Computed values

PBEsol with the coupling to phonons run on La3Ge (Pm-3m, No. 221) finished: linear specific heat coefficient = 33.25 mJ/(mol K²)
PBEsol run on CaCu2 (Imma, No. 74) finished: logarithmic average phonon frequency ω_log = 13.9 meV, λep⟨(ħω)²⟩ = 52 meV²
r2SCAN run on Y5PdTe4 (Cmcm, No. 63), without spin polarization finished: density ρ = 6.30 g/cm3, crystal binding energy relative to isolated atoms = 4.78 eV atom⁻¹, electronic DOS g(EF) = 0.58 per eV per atom
r2SCAN run on PtTl2 (I4/mcm, No. 140) finished: density ρ = 14.80 g/cm3, E_compound − E_competing phases = 25 meV atom⁻¹, crystal binding energy relative to isolated atoms = 3.39 eV atom⁻¹, electronic DOS g(EF) = 0.36 per eV per atom
r²SCAN+U run on O4-type LiCoO2, without spin polarization finished: E_f = -1.7 eV atom⁻¹ [experimental value: LiCoO2 (R-3m): formation enthalpy = -678.1 kJ/mol (powder, 298 K, high-temperature oxide melt drop solution calorimetry)]
r²SCAN+rVV10 run on TlAuBr4 (C2/c, No. 15) finished: principal component of the electric field gradient at the bromine nucleus = 57.10 10²¹ V/m², EFG asymmetry parameter η at Br = 0.06, nuclear quadrupole resonance frequency of ⁷⁹Br = 213.2 MHz, ⁷⁹Br nuclear quadrupole coupling constant = 426.2 MHz
r2SCAN run on Hf3Mo3Ge2As (P-6, No. 174) (remark: the magnetic order is undecided) finished: maximum local moment m_max = 0.26 μB, volume magnetization μ0M = 0.08 T, magnitude of the spin polarization at the Fermi level = 34 %, energy of the lowest non-ferromagnetic order relative to the ferromagnetic state = 2.9 meV per magnetic atom
r²SCAN+D4, averaged at 300 K run on ScSI (Pmmn) finished: average hole effective mass = 0.50 mₑ